Calculated properties

Task: estimate the r2SCAN result for GaAlN2 in R3m (+0.8% biaxial strain in the (0001) plane).
Answer: volume 11.1 Å³/atom

Q: What does PBEsol give for ordered Al0.25Ga0.75N in P-43m?
A: The electron effective mass is 0.21 m_e.

Task: estimate the SCAN result for Ge3C in P-4m2.
Answer: density of states within about 0.2 eV of the Fermi level 0.068 states/eV per atom

Q: What does PBE give for Zn2STe in P-4m2?
A: The electron effective mass is 0.13 m_e.

Q: What does PBEsol give for ordered AlP0.5Sb0.5 in R3m?
A: The volume is 24.6 Å³/atom.

In the lab, KI (Fm-3m) shows a volume of 44.09 Å³/atom (diffraction).
Q: What does SCAN give for B2 KI?
A: The volume is 38.8 Å³/atom.

Task: estimate the r2SCAN result for HfRuPtSi2 in I-4m2 (remark: without LO-TO splitting).
Answer: highest zone-center phonon 571 cm-1

Measurements on unstrained InP (F-43m) find a density of 4.787 g/cm³ (300 K).
Q: What does PBEsol give for zinc-blende InP ((001) biaxial strain, ε = -0.75%)?
A: The density is 4.798 g/cm³, the mean distance to the nearest neighbour is 2.540 Å, the shortest distance from In to its first shell of neighbours is 2.540 Å, the longest distance from In to its first shell of neighbours is 2.540 Å and the strain normal to the (001) plane is 0.833 %.